Computed values

formula & space group & case & experiment & method & remark & calculated E$_{gap}$ [eV] \\
\hline
ordered Mg$_{0.5}$Zn$_{0.5}$O & P$\bar{6}$m2 & ε$_{biax}$ = +1% in the (10$\bar{1}$0) plane & Mg0.5Zn0.5O (alloy, P63mc): band gap = 4.5 eV (film) & WC & - & 1.21 \\
Li$_2$LaBiSeS$_3$ & Pm & - & - & HSE06 & - & 2.25 \\
AlNbO$_4$ & Cmmm & - & - & HSE06 & - & 3.05 \\
Sn$_3$Ge$_2$C & I$\bar{4}$m2 & +2% strain applied along the [001] axis & - & LDA (VWN) & - & 0.00 \\
K2CdSiS4 & I-42m & - & - & HSE06 & - & 4.02 \\
V$_3$MoS$_5$Se$_3$ & P3m1 & fixed W$_3$MoS$_5$Se$_3$ cell & - & HSE06+D3(BJ) & - & 0.00 \\
AsOF & Pna21 & - & - & rVV10 & doubtful: it relaxed to a cell whose proportions differ from the given one's by over 8% & 3.78 \\
ordered Sn$_{0.5}$Ge$_{0.4}$Si$_{0.1}$ & I$\bar{4}$ & - & - & GAM & - & 0.00 \\
BeHg$_2$ZnTe$_4$ & R3m & - & - & evGW0@r²SCAN & - & 0.90 \\
monoclinic HfO$_2$ & - & under uniaxial strain of -3.6% in the [100] direction, other dimensions fixed & unstrained HfO2 (monoclinic, P21/c): band gap = 5.7 eV & HSE06 & - & 5.68 \\
D022 NbAl3 & I4/mmm & -2.4% biaxial strain in the (110) plane & unstrained NbAl3 (phase not stated): band gap = 0 eV (metallic, no gap) & HSE06 & - & 0.00 \\
ordered Ge$_{0.75}$Si$_{0.25}$O$_2$ & C2/m & - & - & HSE06 & - & 4.40 \\
YNiB$_2$ & Amm2 & +1.5% strain applied along the [100] axis & - & r²SCAN & - & 0.00 \\
Ag2CdSiS4 & Pmn21 & +2.4% biaxial strain in the (010) plane & unstrained Ag2CdSiS4 (Pmn21): band gap = 2.56 eV (powder, diffuse reflectance) & LDA & - & 0.82 \\
SrTiIrGa & F-43m & - & - & LC-ωPBE & - & 5.21 \\
IrAsS & P2$_1$3 & fixed IrSbS cell & - & r²SCAN+D3(BJ) & - & 1.68 \\